Computed values

silver subfluoride (Ag₂F) [P3̄m1], (112̄0) slab, film 7.4 angstroms in thickness by r2SCAN+D3(BJ) => calculated band gap 0.00 eV [measured: bulk Ag2F (P-3m1): band gap = 0 eV (a metal, no gap)]
FeNi₆ [C2/m], (100) slab, film 4.1 angstroms in thickness by DFT (PBE) => calculated band gap 0.00 eV
chalcopyrite InGaP₂, (110) slab, film 8.0 angstroms in thickness by HSE06@PBE => calculated band gap 1.94 eV [measured: bulk InGaP2 (phase not stated): band gap = 1.86 eV (lattice-matched to GaAs; varies with ordering)]
SnGe4Si [Imm2], (010) surface, 8.2 Å film, hydrogen-capped by DFT (PBE) => calculated band gap 0.81 eV
BaCaF₄ [R3̄m], (112̄0) slab, film 8.4 angstroms in thickness by HSE06@PBE => calculated band gap 7.50 eV
TiTaO₄ [I4₁md] by HSE06 hybrid DFT => calculated band gap 1.73 eV
CrNiTe₂ [P3̄m1], (112̄0) slab, film 8.0 angstroms in thickness by r2SCAN meta-GGA (remark: doubtful) => calculated band gap 0.00 eV
monoclinic HfO₂ [P2₁/c], (010) slab, film 10.4 angstroms in thickness by HSE06@PBE => calculated band gap 3.31 eV [measured: bulk HfO2 (P21/c): band gap = 5.9 eV]
hexagonal La₂O₃, (0001) slab, film 18.1 angstroms in thickness by HSE06@PBE => calculated band gap 5.65 eV [measured: bulk La2O3 (P-3m1): band gap = 5.5 eV]
InI [Cmcm] by PBE0@PBE => calculated band gap 2.31 eV
4H-Ge, (101̄0) slab, H-terminated 3.5 Å slab by HSE06 hybrid DFT => calculated band gap 2.38 eV
BiSb₃Se₃Te₃ [Cm] by DFT (PBE) (remark: doubtful: the gap is so narrow that the bands may be crossed or inverted) => calculated band gap 0.07 eV
InVO3 [Pnma] by DFT (PBEsol) => calculated band gap 0.00 eV
InGaSb2 [P3m1], (11-20) surface, 9.1 Å film by HSEsol => calculated band gap 1.44 eV [measured: bulk Ga0.5In0.5Sb (alloy, F-43m): band gap = 0.43 eV]
Hf₄Ni₇Ge₆ [Im3̄m] by DFT (PBEsol) => calculated band gap 0.00 eV
BaSrO2, (11-20) film, about 8 Å thick ({110} on the underlying cubic axes) by HSE06@PBE => calculated band gap 3.03 eV
Na₃Pb₂ [C2/m], (110) slab, film 5.1 angstroms in thickness by DFT-LDA => calculated band gap 0.00 eV
Zr₂SiGe [Pmn2₁], (100) slab, film 11.5 angstroms in thickness by DFT (PBEsol) => calculated band gap 0.00 eV
SnO [Pmn2₁] by LAK => calculated band gap 1.78 eV [measured: SnO (P4/nmm): band gap = 0.7 eV (indirect, approximate)]
SiGe [Pmna], (100) surface, 7.9 Å film, hydrogen-capped by DFT (PBE) => calculated band gap 1.17 eV [measured: Si0.5Ge0.5 (alloy, amorphous): optical gap = 1.45 eV (film, hydrogenated a-Si,Ge:H, about 50 at.% Ge, glow discharge, Tauc plot)]
ScIn₂AlN₄, film with its surfaces parallel to the (010) planes, approximately 8 Å thick, indexed in the ordered unit cell, with P on the outermost N sites by HSEsol => calculated band gap 2.10 eV
Tl₂O [R3̄m], two-dimensional (2D) nanosheet, 4L by PBE+D4 => calculated band gap 0.74 eV
MgZnO₂ [P3m1], (112̄0) slab, film 4.9 angstroms in thickness by PBE0@PBE => calculated band gap 4.76 eV [measured: MgZnO2 (alloy, P63mc): band gap = 4.5 eV (film)]
In₂GaSb₃Te₉, two-dimensional (2D) nanosheet by PBE0@PBE => calculated band gap 0.95 eV
HfTiO4 [P-421m] by DFT (PBEsol) => calculated band gap 2.36 eV [measured: HfTiO4 (orthorhombic, Pbcn): optical gap = 3.42 eV (nanostructure, nanocrystalline sputtered film, allowed indirect transition, optical transmission)]
HfVS₄, two-dimensional (2D) nanosheet by PW91 => calculated band gap 0.00 eV
La₂Sb [I4/mmm] by DFT (PBE) => calculated band gap 0.00 eV [measured: band gap = 0 eV (a metal, no gap)]
K₆Au₂Si₃Ge₅ [Pm] by HSE06@PBE => calculated band gap 1.05 eV
β-NaFeO2-type MgSiN₂ by DFT (PBE) => calculated band gap 3.99 eV [measured: band gap = 5.6 eV (X-ray emission and absorption)]
SnGeC₂ [P2₁/m] by r2SCAN+rVV10 => calculated band gap 0.00 eV
rock-salt ZrC [Fm3̄m], (001) slab, film 9.3 angstroms in thickness by DFT (PBE) => calculated band gap 0.00 eV
HgZnSe2 [P3m1] by PBE0 => calculated band gap 1.44 eV